Computed values

| Compound | Symmetry | Theory | Width of each of Ce³⁺'s two emission bands at 300 K [meV] |
|---|---|---|---|
| LaBr2F | P63/mmc | a calculation of Ce³⁺'s light (PBEsol ΔSCF and a learned potential's force constants) | 164 |